DFT results

an optimally tuned hybrid with spin-orbit coupling predicts that Ge2As2Se5 (space group P-3m1) has a calculated band gap of 0.55 eV. r2SCAN gives ScHf2N3 (space group C2/m) a volume of 11.5 Å³ per atom. r2SCAN's bands fitted to HSE06's (with spin-orbit coupling) predicts that CaZn2P2 (space group P-3m1) (temperature: 600, bands: hse06, doping: 19) has a band gap of the bands used, in HSE06 with spin-orbit coupling, negative for an overlap of 1.49 eV. Boltzmann equation in PET-OMat, on a structure that the potential relaxed and DFT didn't predicts that GeMoO4 (space group I41md) (temperature: 300) (remark: without scattering by spins) has a mean lattice thermal conductivity at 300 K by the Boltzmann equation in a learned potential of 17.58 W/(m K), a lattice thermal conductivity in its best direction at 300 K by the Boltzmann equation in a learned potential of 25.46 W/(m K), a lattice thermal conductivity in its worst direction at 300 K by the Boltzmann equation in a learned potential of 13.64 W/(m K), a ratio of the best direction's lattice thermal conductivity to the worst's at 300 K by the Boltzmann equation in a learned potential of 1.87, a mean lattice thermal conductivity with one isotope of each element at 300 K by the Boltzmann equation in a learned potential of 18.11 W/(m K) and a lattice thermal conductivity along a at 300 K by the Boltzmann equation in a learned potential of 13.64 W/(m K). r2SCAN predicts that the (01-12) surface of B6As (space group R-3m) has a surface energy of 2.36 J/m². r2SCAN gives kesterite-type copper zinc tin sulphide a lattice thermal conductivity along a at 300 K by the Boltzmann equation in r2SCAN of 9.29 W/(m K), a lattice thermal conductivity along b at 300 K by the Boltzmann equation in r2SCAN of 9.29 W/(m K), a lattice thermal conductivity along c at 300 K by the Boltzmann equation in r2SCAN of 9.56 W/(m K), a free path beyond which half of the heat is carried at 300 K by the Boltzmann equation in r2SCAN of 204.2 nm, a mean lattice thermal conductivity with one isotope of each element at 300 K by the Boltzmann equation in r2SCAN of 9.48 W/(m K) and a share of the heat-carrying phonons' scattering that is by four-phonon collisions at 300 K by the Boltzmann equation in r2SCAN of 17.6 %. In experiments on it, the thermal conductivity is 4.72 W/(m K) (300 K) and the thermal conductivity is 5.1 W/(m K) (single crystal, 295 K, 3-omega method). r2SCAN+rVV10 predicts that aluminum orthophosphate (space group I-4) has a density of 2.29 g/cm³, an energy above competing phases of 21 meV/atom and a cohesive energy of 5.97 eV/atom. In the lab, AlPO4 (berlinite, P3121) shows a density of 2.56 g/cm³. Boltzmann equation in the hybrid HSE06 predicts that calcium tin oxide (Ca2Sn3O8) (space group C2/m) has a share of the lattice thermal conductivity that is tunnelling between modes at 300 K by the Boltzmann equation in HSE06 of 2.73 %, a ratio of the best direction's lattice thermal conductivity to the worst's at 300 K by the Boltzmann equation in HSE06 of 1.82, a lattice thermal conductivity in its worst direction at 300 K by the Boltzmann equation in HSE06 of 6.94 W/(m K), a mean width of the phonons, as a share of their frequency, in HSE06 at 300 K of 1.3 % and a mean lattice thermal conductivity at 300 K by the Boltzmann equation in HSE06 of 10.23 W/(m K). HSE06 predicts that Al3CuAs2Te2 (space group P-4m2) has a complexity factor of the electrons in HSE06 of 3.5, an electron mass in HSE06, in the lightest direction of 0.28 mₑ, a least vertical distance from the electrons' band to the next, near its edge, in HSE06 of 0.29 eV, an assured complexity factor of the electrons in HSE06 of 3.5, an assured density-of-states mass of the electrons in HSE06 of 0.96 mₑ and a least vertical distance from the electrons' band to the next, near its edge, in HSE06, up to 5 eV of 0.29 eV. phonons at Γ and the response to a field (r2SCAN) gives hexagonal Li2O2 (space group P63/mmc) a static permittivity, as AMSET was given it of 8.6 and a polar phonon's effective energy of 71 meV. HSE06 predicts that defect chalcopyrite cadmium gallium sulfide has a calculated band gap of 3.27 eV. In experiments on it, the band gap is 3.44 eV (single crystal, photoelectric measurements). Boltzmann equation in the hybrid HSE06 gives holmium oxysulfide (space group P-3m1) a share of the lattice thermal conductivity that is tunnelling between modes at 300 K by the Boltzmann equation in HSE06 of 0.64 %, a ratio of the best direction's lattice thermal conductivity to the worst's at 300 K by the Boltzmann equation in HSE06 of 1.51, a lattice thermal conductivity in its worst direction at 300 K by the Boltzmann equation in HSE06 of 10.92 W/(m K), a mean width of the phonons, as a share of their frequency, at 300 K by the Boltzmann equation in HSE06 of 1.13 % and a mean lattice thermal conductivity in HSE06 at 300 K of 14.65 W/(m K). Boltzmann equation in r2SCAN gives ZnCuAgGeTe4 (space group I-4) a mean width of the phonons, as a share of their frequency, in r2SCAN at 300 K of 2.1 %. r2SCAN predicts that indium aluminum phosphide (In3AlP4) (space group P-43m) has a shear modulus of 38 GPa and a Young's modulus of 97 GPa. HSE06 predicts that indium gallium phosphide (In3GaP4) (space group I-42m) has a calculated least direct gap of 1.61 eV. Measurements on In0.75Ga0.25P (P63mc) find a band gap of 1.6 eV (nanostructure, 10 K, photoluminescence assigned to band-to-band emission). r2SCAN+rVV10 predicts that Hg3CrO6 (space group P-1) has an energy of formation of -1.00 eV per atom. PBEsol gives lanthanum nickel phosphide (La2NiP2) (space group P63/mmc) (wavelength: 633, thickness: 10) a yellowness b* of 5, a chroma C* of 7, a share of sunlight that a flat surface absorbs of 58 %, a transmittance of daylight through a film 10 nm thick of 38 %, a width of the hyperbolic range of photon energy of 0.00 eV and a contrast of the reflectance between polarisations at 633 nm of 2 points. r2SCAN predicts that Hg3GeO4 (space group P1) has a static permittivity of 9.9. r2SCAN gives CdZn4O5 (space group P3m1) a density of 5.96 g/cm³, an energy above competing phases of 45 meV/atom and a cohesive energy of 3.61 eV/atom. r2SCAN predicts that a (111)-oriented surface of strontium pyrotantalate (space group C2/m) has a surface energy of 0.79 J/m². r2SCAN predicts that a (10-11)-oriented surface of skutterudite Ir2Sn3Se3 (space group R-3) has a surface energy of 1.03 J/m². r2SCAN+rVV10 predicts that AlB2 (space group P6/mmm) has a calculated band gap of 0.00 eV. r2SCAN+rVV10 predicts that Ca3Au (space group Pnma) has a shear modulus of 11 GPa and a Young's modulus of 30 GPa. r2SCAN predicts that barium germanide (Ba2Ge3) (space group Cmcm) has an energy of formation of -0.61 eV per atom.